Simulation summary

With EAM (force field), we obtain for TiW (P21/m, monoclinic) ((001)-plane biaxial strain: +1.5%) a wavenumber of the lowest-lying optical phonon at the Brillouin zone centre (negative if imaginary) of 92.52 cm⁻¹.
Calculations on ordered Hf0.75Zr0.25O2 (P-4m2, tetragonal) ((001)-plane biaxial strain: -3%) with PBE yield a strain energy of 38.07 meV/atom and a mean biaxial stress (tension positive) of -18.39 GPa.
With MACE-MPA-0 (machine-learned potential), we obtain for NiZnGa4 (C2/m, monoclinic) ((001)-plane biaxial strain: -1.5%) an atomic volume of 17 Å³/atom.
Calculations on Fe5ZnO8 (F-43m, cubic) (uniaxially strained by -0.5% along [111]) with MACE-MPA-0 (machine-learned potential) (remark: not the ground state) yield a strain energy of 0.174 meV/atom and a uniaxial stress (tension positive) of -0.972 GPa.
With MACE-MPA-0 (machine-learned potential), we obtain for CuCrS2 (R-3m, rhombohedral) (uniaxially strained by -2% along [0001]) a strain energy of 5.140 meV/atom and a uniaxial stress (tension positive) of -4.386 GPa.
Calculations on GeCSi6 (Cm, monoclinic) ((100)-plane biaxial strain: -3.6%) with rSCAN yield a mean density of states in a window of roughly ±0.2 eV centred on EF of 0.094 states/eV per atom.
With PET-MAD-S 1.6 (machine-learned potential), we obtain for Hf2ZrTiSi4 (Pm) (remark: without LO-TO splitting) an ω_max(Γ) of 416 cm⁻¹.
With PET-OMat-S+D3(BJ) (machine-learned potential), we obtain for TiSnS3Se (P3m1, trigonal) a stiffness matrix element C44 of 12.22 GPa.
With LDA, we obtain for MoReTe4 (P-6m2, hexagonal) a net magnetic moment μ of 0.0 Bohr magnetons per atom.
Calculations on a sheet of NbSe2 (+3.6% biaxial strain in its plane) with PBEsol yield a mean density of states in a window of roughly ±0.2 eV centred on EF of 0.944 states/eV per atom, a strain energy of 31.66 meV/atom and an average in-plane stress (tensile positive) of 3.989 N/m.
Calculations on ScCu2GaO4 (P312, trigonal) with LDA yield a CBM effective mass of 0.58 m_e.
Calculations on InScAl2S6 (Cm) with MACE-MPA-0+D3(BJ) (machine-learned potential) (remark: without LO-TO splitting) yield an ω_max(Γ) of 428 cm⁻¹.
With revPBE+D3, we obtain for monoclinic LiBO2 (uniaxially strained by -0.75% along [001]) a calculated smallest valence-to-conduction band gap at the same k-point of 5.995 eV. In the lab, unstrained LiBO2 (P21/c) shows an optical gap of 7.56 eV (vacuum-UV transmission cutoff).
With PBE, we obtain for Ba2CuS3 (P-6) (at 3 GPa) an atomic volume of 33 Å³/atom.
With AM05, we obtain for IrCo (R-3m, rhombohedral) (uniaxially strained by -0.8% along [11-20]) (remark: not the ground state) a net magnetic moment μ of 0.7 Bohr magnetons per atom.
Calculations on L12 Cu3Al (Pm-3m) with WC yield a mean density of states in a window of roughly ±0.2 eV centred on EF of 0.306 states/eV per atom and a mean magnitude of the group velocity on the Fermi surface of 10.66 10⁵ m/s.